First-principles data

r²SCAN gives the (110) surface of Cs3BAs2 [C2/c] an E_surf of 0.2 J/m^2.
r²SCAN gives the (21-30) surface of LaPd5 [P6/mmm] an E_surf of 1.5 J/m^2.
Boltzmann equation in the hybrid HSE06 predicts that SrAl2O4 [No. 173] (temperature: 300) has an orientationally averaged κph at T = 300 K from the BTE with HSE06 force constants of 1.68 W/mK, a min. principal κL (300 K, BTE, HSE06) of 1.47 W/mK, a max-to-min anisotropy ratio of the phonon thermal conductivity at 300 K from HSE06 BTE calculations of 1.43, an avg. phonon linewidth/frequency (300 K, BTE, HSE06) of 3.24 % and a κC/(κP + κC) at 300 K (phonon BTE, HSE06) of 46.85 %.
r²SCAN gives VMo2C2 [No. 166] a crystal density of 8.04 g/cm^3, a formation energy with respect to competing phases of 78 meV per atom, a cohesive energy of 6.48 eV/atom and a density of states at the Fermi energy of 0.51 per eV per atom.
r2SCAN+rVV10 gives ZrPdSn [No. 216] a theoretical EP at the smallest direct gap of 1.60 eV.
r²SCAN predicts that LaCo5Ge3 [No. 62] has a crystal density of 8.10 g/cm^3, a formation energy with respect to competing phases of 106 meV per atom, a cohesive energy of 4.57 eV/atom and a density of states at the Fermi energy of 0.47 per eV per atom.
r2SCAN+DMFT at 600 K with a fixed double counting, paramagnetic predicts that Sc4CoPd3 [No. 229] (double counting: fixed, kelvin: 600) has a DMFT bandgap Eg in the PM phase of 0.0 eV.
r2SCAN+U predicts that Li4V7O12 [No. 12] has a crystal density of 4.37 g/cm^3 and a formation energy with respect to competing phases of 22 meV per atom.
Boltzmann equation in r2SCAN gives Ac6IrO12 [No. 148] an off-diagonal fraction κOD/κL at 300 K (BTE, r2SCAN) of 9.00 % and a mode-averaged phonon linewidth normalized by frequency at 300 K with the r2SCAN meta-GGA of 2.2 %.
an optimally tuned hybrid with spin-orbit coupling gives Cu2CdSiTeSe3 [No. 8] a theoretical band gap Eg of 1.5 eV.
HSE gives rhombohedral beta-CuSCN a theoretical minimum direct energy gap of 3.80 eV. Measurements on CuSCN (rhombohedral beta-CuSCN, R3m) find a smallest direct gap of 3.84 eV (film, UV-vis absorption).
r2SCAN, harmonic gives Tl2Ti4O9 [No. 12] a lowest zone-center optical phonon frequency from r2SCAN (imaginary modes shown as negative) of -10 cm-1, a highest optical phonon frequency at the Gamma point calculated with r2SCAN without LO/TO splitting of 904 cm-1, a lowest phonon frequency at cell-doubling wave vectors from r2SCAN (negative values denote imaginary modes) of -16 cm-1, a largest imaginary phonon frequency (r2SCAN, given as negative, 0 if none) of -16 cm-1 and a r²SCAN maximum phonon frequency ω_max of 921 cm-1.
r2SCAN+rVV10 predicts that L12 Fe3Ge has a hyperbolic window width ΔE of 0.00 eV, a C*ab of 8, a L* colour parameter of 82, an a* value of -1, a b* value of 8 and a lowest principal plasma energy of 5.40 eV.
r²SCAN gives a Pb2In3Cl7(111) slab [No. 36] (remark: perhaps lowered by a distortion) an E_surf of 0.1 J/m^2.
HSE06+D3 predicts that GaSbSe3 [No. 62] has a theoretical minimum direct energy gap of 1.73 eV, a crystal density of 5.86 g/cm^3 and a formation energy with respect to competing phases of 34 meV per atom.
r²SCAN gives SrMg2Zn3 [No. 63] an E_form of -0.2 eV/atom.